DFT results

When cubic Sc2IrZn (space group Fm-3m, cubic) is calculated with HISS, the computed band-gap energy is 0.00 eV. We ran SCAN+rVV10 on GaAl3SeTe5 (space group Pm) (on the lattice of GaSb3SeTe5) and found that its computed band-gap energy is 0.36 eV. When LaTaN2O (space group Pmc21) is calculated with HISS+SOC, the computed band-gap energy is 2.45 eV. Experimentally, LaTaN2O (C2/m) has a band gap of 1.99 eV (powder, diffuse reflectance). When rhombohedral double perovskite Ba2BiTaO6 ((10-10) biaxial strain, ε = -1%) is calculated with BLYP (remark: doubtful: the cells may differ in a second way, such as a distortion that only some of them made, so their differences needn't come from the stated change), the computed band-gap energy is 2.49 eV. Experimentally, Ba2BiTaO6 (R-3) has a band gap of 3.2 eV (film, 40 nm, optical absorption). We ran HSE06 on trigonal PbCd2Se3 (space group P3m1, trigonal) and found that its computed band-gap energy is 1.66 eV. We ran HSEsol on orthorhombic scandium niobate (space group Cmc2_1, orthorhombic) ((001) biaxial strain, ε = +1.6%) and found that its computed band-gap energy is 4.34 eV. As measured, unstrained ScNbO4 (monoclinic wolframite-type, P2/c) has a band gap of 4.8 eV (powder, UV-vis diffuse reflectance). We ran r²SCANh on trigonal La4Sc2O9 (space group P3m1, trigonal) and found that its computed band-gap energy is 4.40 eV. When orthorhombic CaLuGaSi (space group Amm2, orthorhombic) is calculated with HSE03, the computed band-gap energy is 0.00 eV.